crystal	symmetry	case	experiment	theory	result
orthorhombic VPaO5	Pbcm	-	-	r2SCAN+rVV10	cell volume per atom 13.3 Å3/atom
monoclinic Sn2CaBa2N2	P21/m	-	-	r²SCAN	intrinsic (phonon-limited) resistivity along the easy transport direction at 300 K 19.51 micro-ohm cm
orthorhombic Ti3GeN	Cmcm	-	-	r²SCAN	λ⟨ω²⟩ (r2SCAN, with any SOC correction) 365 meV²; logarithmic moment ω_log of the Eliashberg spectral function at the r2SCAN level, after any spin-orbit correction 27.6 meV
half-Heusler SnCoTa	F-43m	-	-	r²SCAN	shear modulus of elasticity 96 GPa; modulus of elasticity 243 GPa
rhombohedral PdNi2Si4	R-3m	-	-	r²SCAN	E_form -0.41 eV/atom
orthorhombic SnTi2CaO6	Pmc21	-	-	r2SCAN+rVV10	bulk modulus K 132 GPa
monoclinic V2Cu2CaO8	P21/c	-	-	Boltzmann equation in r2SCAN+U	coherence fraction κ_C/κ_L at 300 K (r2SCAN+U, BTE) 30.94 %; average frequency-normalised phonon broadening at 300 K at the r2SCAN+U level 2.6 %
trigonal GaPd3Lu2	P-3m1	(10-12)-oriented surface	-	r²SCAN	work function Φ 3.75 eV
orthorhombic Sn3Pd4Sr2	Cmce	-	-	r2SCAN, with independent particles	thin-film extinction coefficient (k) at λ = 365 nm 1.86; film refractive index at 365 nm 1.79
tetragonal CoBa2Ge2O7	P-421m	-	volume = 16.32 Å³/atom (300 K, diffraction)	r2SCAN+U+rVV10	cell volume per atom 16.1 Å3/atom
tetragonal CoFe4V	P4/mmm	-	-	phonons alone in PBEsol, with the spins held in order, at 300 K	electron mean free path due to electron-phonon scattering at 300 K 17.0 nm; phonon contribution to the electrical resistivity at 300 K 12.51 micro-ohm cm
orthorhombic Ga3IrBa	Imma	-	-	r2SCAN, harmonic	r2SCAN wavenumber of the lowest Γ-point optical phonon (negative when imaginary) -49 cm⁻¹; r2SCAN maximum zone-center phonon frequency without the nonanalytic correction 294 cm⁻¹; ω_min at cell-doubling q-points (r2SCAN, negative if imaginary) 6 cm⁻¹; r2SCAN most negative phonon frequency (0 if no imaginary modes) -49 cm⁻¹; phonon cutoff frequency from r2SCAN 300 cm⁻¹
tetragonal Mo2PrSi2C	P4/mmm	(112)-oriented surface	-	r²SCAN	surface energy γ 1.81 J/m²
orthorhombic GaTi2Si3	Amm2	(113)-oriented surface	-	r²SCAN	surface energy γ 1.70 J/m²
tetragonal Nb4TaSr2O9	P4/mmm	-	-	r²SCAN	shear modulus of elasticity 110 GPa; modulus of elasticity 280 GPa
vysotskite (palladium monosulfide)	-	gap: G0W0, wavelength: 365, period: 100, width: 30, height: 150	-	Meep, on r2SCAN with the gap of G0W0@r2SCAN	WGP extinction ratio at 365 nm 34.5 dB; 365 nm transmittance as a wire-grid polarizer 64 %